{"compound": "beta-Ge3N4", "space_group": "P63/m, no. 176", "system": "Au_{Ge} center, 1 of 18 replaced", "method": "hybrid DFT (HSE06)", "lattice constant a [Å]": 7.956, "unit-cell edge length c [Å]": 3.093, "ΔV/V (per-atom volumes) [%]": 0.234}
{"compound": "TaNi2P2", "space_group": "P-3m1", "method": "DFT (r2SCAN)", "lattice constant a [Å]": 3.665, "unit-cell edge length c [Å]": 5.755, "density [g cm⁻³]": 8.934, "nearest-neighbor distance averaged over all atoms [Å]": 2.256, "shortest interatomic distance [Å]": 2.171}
{"compound": "YHfNi2Al4", "space_group": "Amm2", "method": "DFT (r2SCAN)", "lattice constant a [Å]": 6.632, "unit-cell edge length b [Å]": 4.060, "unit-cell edge length c [Å]": 9.712, "density [g cm⁻³]": 6.257, "nearest-neighbor distance averaged over all atoms [Å]": 2.491, "shortest interatomic distance [Å]": 2.419}
{"compound": "Ca2PtAu", "space_group": "Amm2, no. 38", "system": "Cu_{Pt} center, 1 of 6 replaced", "method": "DFT (r2SCAN)", "lattice constant a [Å]": 4.467, "unit-cell edge length b [Å]": 3.996, "unit-cell edge length c [Å]": 10.77, "average distance from the dopant site to its 9 nearest neighbors [Å]": 3.025, "ΔV/V (per-atom volumes) [%]": 0.591}
{"compound": "InAuSb2", "space_group": "P3m1, no. 156", "method": "DFT (r2SCAN)", "lattice constant a [Å]": 4.338, "unit-cell edge length c [Å]": 7.785, "density [g cm⁻³]": 7.268, "nearest-neighbor distance averaged over all atoms [Å]": 2.713, "shortest interatomic distance [Å]": 2.675}
{"compound": "BaSi2", "space_group": "P4332, no. 212", "method": "DFT (r2SCAN)", "lattice constant a [Å]": 6.737, "experiment": "a = 6.715 Å (cubic SrSi2 type, metastable phase)"}
{"compound": "YSc4Pd5", "space_group": "P4/mmm, no. 123", "system": "Au_{Pd} center (site 2 of 3), 1 of 20 replaced", "method": "DFT (r2SCAN)", "lattice constant a [Å]": 3.353, "unit-cell edge length c [Å]": 16.57, "average distance from the dopant site to its 13 nearest neighbors [Å]": 3.098, "ΔV/V (per-atom volumes) [%]": 0.410}
{"compound": "Mg2InSbN4", "space_group": "Pmn21, no. 31", "system": "Bi_{Sb} center, 1 of 4 replaced", "method": "DFT (r2SCAN)", "lattice constant a [Å]": 6.864, "unit-cell edge length b [Å]": 5.963, "unit-cell edge length c [Å]": 5.510, "average distance from the dopant site to its 4 nearest neighbors [Å]": 2.113, "ΔV/V (per-atom volumes) [%]": 1.246}
{"compound": "Au4Ga3Sn3", "space_group": "P3m1, no. 156", "method": "DFT (r2SCAN)", "lattice constant a [Å]": 4.368, "unit-cell edge length c [Å]": 13.00}
{"compound": "RhAu3Cu4", "space_group": "C2/m", "method": "DFT (r2SCAN)", "lattice constant a [Å]": 5.698, "unit-cell edge length b [Å]": 5.696, "unit-cell edge length c [Å]": 7.472, "density [g cm⁻³]": 14.04, "nearest-neighbor distance averaged over all atoms [Å]": 2.631, "β angle of the conventional unit cell [deg]": 112.4}
{"compound": "Cs2AgVS4", "space_group": "Fddd", "system": "Sn substituting for V, 16.7% Sn", "method": "DFT (PBEsol)", "lattice constant a [Å]": 5.821, "unit-cell edge length b [Å]": 13.86, "unit-cell edge length c [Å]": 24.03, "average distance from the dopant site to its 4 nearest neighbors [Å]": 2.399, "ΔV/V (per-atom volumes) [%]": 1.340}
{"compound": "Cu8Sb", "system": "(110)-cut slab, film thickness ~11 Å", "method": "DFT (PBEsol)", "lattice constant a [Å]": 3.713, "unit-cell edge length b [Å]": 11.02, "nearest-neighbor distance averaged over all atoms [Å]": 2.508, "thickness between the outermost atoms [Å]": 9.216}
{"compound": "ordered Ga0.875Al0.125Te0.5Se0.5", "space_group": "P3m1, no. 156", "method": "r²SCAN+D3(BJ)", "lattice constant a [Å]": 3.921, "unit-cell edge length c [Å]": 33.09}
{"compound": "Ba5B4O10F2", "space_group": "C2/c, no. 15", "method": "hybrid DFT (HSE06)", "lattice constant a [Å]": 20.81, "unit-cell edge length b [Å]": 7.109, "unit-cell edge length c [Å]": 8.636, "β angle of the conventional unit cell [deg]": 95.30, "experiment": "a = 20.726, b = 7.115, c = 8.589 Å (on the paper's own axes)"}
{"compound": "chalcopyrite ZnSnP2", "space_group": "I-42d", "system": "Ti substituting for Sn, 1 in 10", "method": "DFT (r2SCAN)", "lattice constant a [Å]": 5.637, "unit-cell edge length c [Å]": 11.29, "average distance from the dopant site to its 4 nearest neighbors [Å]": 2.403, "ΔV/V (per-atom volumes) [%]": -0.752}
{"compound": "Mg3MnO4", "space_group": "Cmmm, no. 65", "system": "Fe_{Mn} center, 1 of 8 replaced", "method": "DFT (r2SCAN)", "lattice constant a [Å]": 6.042, "unit-cell edge length b [Å]": 8.542, "unit-cell edge length c [Å]": 3.001, "average distance from the dopant site to its 6 nearest neighbors [Å]": 2.156, "ΔV/V (per-atom volumes) [%]": -0.288}
{"compound": "Na2ScCrO4", "space_group": "P2/m, no. 10", "method": "hybrid DFT (HSE06)", "lattice constant a [Å]": 5.283, "unit-cell edge length b [Å]": 3.073, "unit-cell edge length c [Å]": 5.661}
{"compound": "Lu2Ti2O7", "space_group": "C2/m, no. 12", "method": "hybrid DFT (HSE06)", "lattice constant a [Å]": 6.600, "unit-cell edge length b [Å]": 9.263, "unit-cell edge length c [Å]": 5.219}
{"compound": "Ti3Nb2Al2C3", "space_group": "R3m, no. 160", "system": "Zr_{Nb} center (site 2 of 2), with 16.7% zirconium", "method": "DFT (r2SCAN)", "lattice constant a [Å]": 3.100, "unit-cell edge length c [Å]": 48.91, "average distance from the dopant site to its 3 nearest neighbors [Å]": 2.289, "ΔV/V (per-atom volumes) [%]": 1.300}
{"compound": "Sr3Cu4Al2", "space_group": "C2/m, no. 12", "system": "Ba_{Sr} center (15-fold site), 1 of 9 replaced", "method": "DFT (r2SCAN)", "lattice constant a [Å]": 11.30, "unit-cell edge length b [Å]": 4.347, "unit-cell edge length c [Å]": 8.687, "average distance from the dopant site to its 15 nearest neighbors [Å]": 3.588, "ΔV/V (per-atom volumes) [%]": 1.701}
{"compound": "MnPd3Al4", "space_group": "P4/mmm, no. 123", "method": "DFT (PBEsol)", "lattice constant a [Å]": 2.967, "unit-cell edge length c [Å]": 12.35}
{"compound": "SrAuBi", "space_group": "P63mc, no. 186", "method": "DFT (PBEsol)", "lattice constant a [Å]": 4.820, "unit-cell edge length c [Å]": 8.481, "experiment": "a = 4.782, c = 8.64 Å (single crystal, 110 K, synchrotron single-crystal X-ray diffraction)"}
{"compound": "AuCr4GaS8", "space_group": "F-43m, no. 216", "system": "Zn_{Au} center, 1 of 4 replaced", "method": "DFT (PBEsol)", "remark": "not the ground state", "lattice constant a [Å]": 9.931, "average distance from the dopant site to its 4 nearest neighbors [Å]": 2.308, "ΔV/V (per-atom volumes) [%]": -0.543}
{"compound": "Ge2Si", "space_group": "P31m, no. 157", "system": "Al_{Si} center, 1 of 12 replaced", "method": "DFT (r2SCAN)", "lattice constant a [Å]": 6.829, "unit-cell edge length c [Å]": 6.511, "average distance from the dopant site to its 4 nearest neighbors [Å]": 2.437, "ΔV/V (per-atom volumes) [%]": 0.601}